Simulation summary

r2SCAN+D4 gives chalcostibite CuSbS2 [Pnma] a V/N of 20.6 Å3/atom. In experiments on CuSbS2 (Pnma), the volume is 20.70 Å³/atom (diffraction).
GGA-PBEsol predicts that the Pt-Pb-Sn compound Pt3PbSn5 [Imm2, orthorhombic] has a V/N of 22.9 Å3/atom.
r²SCAN gives CaY4Mg3Al4Hf4O24 [I-4, tetragonal] a V/N of 12.1 Å3/atom.
r²SCAN predicts that TiZnSb (titanium zinc antimonide) [P4/nmm, tetragonal] has a V/N of 19.1 Å3/atom.
r2SCAN+rVV10 predicts that RbSc12In11Ta4Se36 [P-6m2] has a V/N of 27.6 Å3/atom.
r²SCAN predicts that Hf8C3N4 [C2/m] has a V/N of 12.7 Å3/atom.
r²SCAN gives K2Zn3H8 (potassium zinc hydride) [P21/c, monoclinic] a V/N of 15.2 Å3/atom.
r²SCAN predicts that Ba6In2O8(O2) [I4/m] has a V/N of 19.1 Å3/atom.